First-principles data

Task: estimate the an optimally tuned hybrid (PBE-based) result for MgIn₂SiN₄ (Pmn2₁, no. 31).
Answer: tuned fraction of short-range exact exchange 22.8 % and position variance ⟨r²⟩ − ⟨r⟩² of the tuning Wannier function 1.51 Å²

Task: estimate the r2SCAN meta-GGA result for a (123̄0)-oriented WSe surface (P6₃/m, no. 176).
Answer: E_vac − EF 5.44 eV

Q: What does r2SCAN meta-GGA give for LiWIn₂₆P₂₆ (Cm, no. 8)?
A: The K0 is 60 GPa.

Q: What does r2SCAN meta-GGA give for Ti2VN3 (Pnma)?
A: The heat of formation is -1.74 eV/atom.

Q: What does DFT (PBEsol) give for BaYS₂ (R3̄m, no. 166)?
A: The heat of formation is -2.14 eV/atom.

Task: estimate the a learned potential, on slabs that it relaxed and DFT didn't result for TiCd2 (P-3m1) (face: (0 0 1)).
Answer: area-weighted surface energy of the Wulff shape (MLIP-relaxed slabs, no DFT relaxation) 1.03 J/m^2, Wulff area fraction of the main facet family from slabs relaxed with a machine-learning potential but not with DFT 52 %, equilibrium morphology flatness from MLFF-optimised slabs without DFT re-optimisation 1, elongation of the equilibrium crystal shape from slabs relaxed with a machine-learned potential rather than DFT 1.03, ECS sphericity from MLFF-relaxed slabs without DFT relaxation 0.92 and Wulff area fraction of {001} from slabs relaxed with a machine-learned potential and not with DFT 17 %

Task: estimate the the study of a defect (r²SCAN+rVV10, against HSE06's band edges) result for phosphorus on the sulfur site in GaSBr (Pca2₁, no. 29).
Answer: defect formation energy E_f (EF at midgap, most favorable chemical potentials) 0.89 eV

Q: What does DFT-LDA give for MoB₄ (R3̄m, no. 166)?
A: The K0 is 303 GPa.

Q: What does optB86b-vdW give for PbBi2O4 (P2)?
A: The ρ is 8.96 g cm⁻³.

Q: What does the study of adsorption in HSE06+D4 (starting from r²SCAN+rVV10's structures) give for a (100)-oriented La₄Pd₂ThTe₈ surface (I4̄, no. 82) (slab: large)?
A: The adsorption energy E_ads of CO calculated using HSE06 with the D4 dispersion correction is -0.90 eV.

Q: What does r2SCAN meta-GGA give for the (011) surface of Ni11OsP4 (P1) (no spin)?
A: The surface energy per unit area is 1.87 J/m^2.

Task: estimate the r²SCAN+rVV10 result for Na3Al2H9 (P63/m).
Answer: energy relative to competing phases 62 meV/atom

Q: What does r2SCAN meta-GGA give for Ba8Ru7O24 (P-3m1)?
A: The cell volume per atom is 13.9 Å3/atom.

Q: What does r2SCAN meta-GGA give for HgCd₂BeO₄ (Pmn2₁, no. 31)?
A: The shear elastic modulus is 28 GPa and the tensile modulus is 79 GPa.

Task: estimate the r2SCAN meta-GGA result for Ag11V4O16 (P-1).
Answer: net magnetic moment μ 0.00 Bohr magnetons per atom

Q: What does r²SCAN+rVV10 give for rock-salt CdTe?
A: The ρ is 7.20 g cm⁻³, the cohesive energy is 2.29 eV/atom and the density of states at the Fermi energy is 0.43 per eV per atom.
Experimentally, CdTe (F-43m) has a density of 5.85 g/cm³ (300 K). Experimentally, CdTe (ZnS type, F-43m) has a cohesive energy of 99 kcal/mol (atomization enthalpy at 298 K, thermochemical cycle).

Q: What does r2SCAN meta-GGA give for Pd2TlPb3 (Fmm2)?
A: The ρ is 12.34 g cm⁻³, the energy relative to competing phases is 7 meV/atom, the cohesive energy is 3.32 eV/atom and the density of states at the Fermi energy is 0.41 per eV per atom.

Q: What does r²SCAN+rVV10 give for Ag₂MgGeSe₄ (I4̄, no. 82)?
A: The cell volume per atom is 25.4 Å3/atom.

Q: What does r²SCAN+rVV10 give for LiAgSiS₃ (P2₁/c, no. 14)?
A: The heat of formation is -0.83 eV/atom.

Task: estimate the r2SCAN meta-GGA result for BN (R3m, no. 160).
Answer: calculated band gap Eg 5.76 eV
Experimentally, BN (hexagonal, P63/mmc) has a band gap of 5.97 eV (single crystal).

Task: estimate the r2SCAN meta-GGA result for RaCoAl4 (Pmma).
Answer: ρ 5.07 g cm⁻³, energy relative to competing phases 83 meV/atom, cohesive energy 3.70 eV/atom and density of states at the Fermi energy 0.45 per eV per atom

Q: What does r2SCAN meta-GGA give for the neutral sulfur vacancy in Ca₂₇Po₂S₂₅ (Immm, no. 71) (S-rich)?
A: The energy of formation is 5.34 eV.

Task: estimate the r²SCAN0 result for Ba₂₄HgHf₅O₃₄(O₂) (P1, no. 1).
Answer: ρ 6.81 g cm⁻³ and energy relative to competing phases 87 meV/atom

Task: estimate the HSE06 hybrid DFT result for InPS4 (I-4).
Answer: calculated minimum direct energy gap 3.68 eV, calculated Eg (with SOC) 3.58 eV, ρ 2.98 g cm⁻³ and energy relative to competing phases -16 meV/atom
In experiments on it, the band gap is 3.44 eV and the density is 3.16 g/cm³ (tetragonal).

Q: What does an optimally tuned hybrid with spin-orbit coupling give for W₁₈CS₃₅ (P3m1, no. 156)?
A: The calculated band gap Eg is 0.78 eV.

Q: What does DFT (PBEsol) give for PbNb2O6 (R3m)?
A: The net magnetic moment μ is 0.00 Bohr magnetons per atom.

Task: estimate the r²SCAN+rVV10 result for Na₃TeF (Pm3̄m, no. 221).
Answer: heat of formation -1.87 eV/atom

Task: estimate the G0W0@r²SCAN (with r²SCAN's spin-orbit coupling added) result for HfCl₄ (P2/c, no. 13).
Answer: calculated direct bandgap Eg,dir (G0W0 with SOC) 6.67 eV and calculated energy of the minimum direct gap above Eg in G₀W₀ with SO coupling 0.04 eV

Q: What does r2SCAN meta-GGA give for LiV₃O₄ (Pm3̄m, no. 221)?
A: The weighted surface energy of the Wulff shape is 1.26 J/m^2, the flatness of the minimum-surface-energy crystal shape is 1, the elongation of the equilibrium crystal shape is 1 and the formation energy at a particle size of 5 nm is -2.284 eV/atom.

Q: What does r2SCAN meta-GGA give for Ba₃Y₂O₅F₂ (I4/mmm, no. 139)?
A: The shear elastic modulus is 38 GPa and the tensile modulus is 100 GPa.

Q: What does r2SCAN meta-GGA give for a (100)-oriented ordered PtGe₀.₅Si₀.₅ surface (P2₁/c, no. 14)?
A: The E_vac − EF is 4.76 eV.

Task: estimate the BEEF-vdW, on RPBE's structures result for a (111)-oriented Pd₆Zn₂B surface (Fm3̄m, no. 225) (slab: large).
Answer: energy of adsorption Ead of carbon at the BEEF-vdW level 3.50 eV, CH₃ adsorption energy (BEEF-vdW) 0.67 eV and carbon adsorption energy minus CH₃ adsorption energy calculated with the BEEF-vdW functional 2.82 eV